We ran HSEsol on triclinic Al$_{8}$In$_{3}$LaSb$_{12}$ (P1) and found that its ΔE$_{f}$ is -0.27 eV/atom. When a neutral vanadium vacancy (Vac$_\text{V}$) in triclinic V$_{6}$O$_{11}$ (P-1) (at the V-rich extreme) is calculated with r2SCAN+U, the formation enthalpy is 4.18 eV. We ran an estimate of Ce³⁺'s light (PBEsol ΔSCF and a learned potential's force constants) on orthorhombic Sc$_{6}$Ba$_{5}$O$_{14}$ (Cmc2$_{1}$) (site: Ba2) and found that its estimated Ce³⁺ Stokes shift is 0.56 eV and its estimated spectral width of each of the two luminescence bands of trivalent cerium at 300 K is 299 meV. We ran r2SCAN on powellite (MoCaO$_{4}$) and found that its calculated density is 4.28 g/cm^3, its E$_{hull}$ (compound itself excluded from the hull) is -184 meV/atom and its cohesive energy is 5.92 eV/atom. As measured, it has a density of 4.23 g/cm³ (powellite). We ran r2SCAN on Li2PbGeS4 (I-42m) and found that its atomic volume is 20.9 A^3/atom. We ran r2SCAN with spin-orbit coupling on orthorhombic InBiTe (Pnma) and found that its E$_{inv}$ (r2SCAN, negative for inverted bands) is 0.57 eV. We ran r2SCAN on orthorhombic Bi$_{2}$PbBa$_{5}$ (Cmcm) and found that its atomic volume is 46.1 A^3/atom. We ran r2SCAN on rhombohedral CeSrN$_{2}$ (R-3m) and found that its atomic volume is 17.1 A^3/atom. Experiment gives CeSrN2 (R-3m) a volume of 17.00 Å³/atom (diffraction). When orthorhombic InBiO$_{4}$ (Cmmm) is calculated with HSEsol, the calculated VBM–CBM gap is 1.06 eV. We ran r2SCAN+rVV10 on hexagonal SnAgTm (P6$_{3}$mc) and found that its ΔE$_{f}$ is -0.65 eV/atom. When Ba2V3O9 (P21) is calculated with HSE06, the atomic volume is 15.1 A^3/atom. Measurements on Ba2V3O9 (P21) find a volume of 14.70 Å³/atom (diffraction). When Zr15GeO32 (P1) is calculated with r2SCAN0, the ΔE$_{f}$ is -3.66 eV/atom.